Calculated properties

We ran DFT-r2SCAN on AlFe2IrO6 in No. 58 and found that its compression modulus is 206 GPa.
When B8Mo3Ti in No. 187 is calculated with DFT-r2SCAN, the compression modulus is 293 GPa.
We ran DFT-r2SCAN on Be6C4Si in No. 115 and found that its compression modulus is 210 GPa.
When MgN6NiTi4 in No. 11 is calculated with DFT-r2SCAN, the compression modulus is 229 GPa.
When scandium sesquitelluride in No. 167 is calculated with DFT-r2SCAN, the compression modulus is 52 GPa.
When Sc2Co2In in P4/mbm is calculated with DFT-r2SCAN, the compression modulus is 91 GPa.
When nickel monophosphide in No. 36 is calculated with DFT-r2SCAN, the compression modulus is 173 GPa.
When Fe5Ga6Pd in No. 71 is calculated with DFT-r2SCAN, the compression modulus is 139 GPa.
We ran DFT-r2SCAN on HMnTi in No. 123 and found that its compression modulus is 118 GPa.
When CuFeInO4 in No. 10 is calculated with r²SCAN+U+rVV10, the compression modulus is 176 GPa.
We ran DFT-r2SCAN on LiScMg2Cr4Si4 in Pm and found that its compression modulus is 79 GPa.
When AgORb3 in No. 194 is calculated with DFT-r2SCAN, the compression modulus is 7 GPa.
When AlC4Cr5 in No. 194 is calculated with DFT-r2SCAN, the compression modulus is 174 GPa.
When Fe2Mn3Ni4O16Si3 in No. 160 is calculated with DFT-r2SCAN, the compression modulus is 200 GPa.
We ran DFT-r2SCAN on NiP2Zr in No. 129 and found that its compression modulus is 161 GPa.
When AlMnNaO3 in No. 160 is calculated with r²SCAN+U, the compression modulus is 131 GPa.
We ran DFT-r2SCAN on AlB2Ir2Mn4 in No. 65 and found that its compression modulus is 174 GPa.
When Pb2SnGeTe4 in Imma is calculated with r²SCAN+rVV10, the compression modulus is 47 GPa.
When GeO5PV in No. 2 is calculated with r²SCAN+U, the compression modulus is 42 GPa.
We ran r²SCAN+U on AuF6Ni2 in No. 14 and found that its compression modulus is 80 GPa.
We ran r²SCAN+rVV10 on arsenic in No. 64 and found that its compression modulus is 32 GPa. Experimentally, As (R-3m) has a bulk modulus of 41.2 GPa (single crystal, single-crystal X-ray diffraction in helium at room temperature).
We ran r²SCAN+U+rVV10 on Cl6Cs2MoNa double perovskite in No. 225 and found that its compression modulus is 27 GPa.
We ran DFT-r2SCAN on Fe5Co4Ge in R-3m and found that its compression modulus is 207 GPa.
When caesium metaborate in No. 140 is calculated with DFT-r2SCAN, the compression modulus is 21 GPa.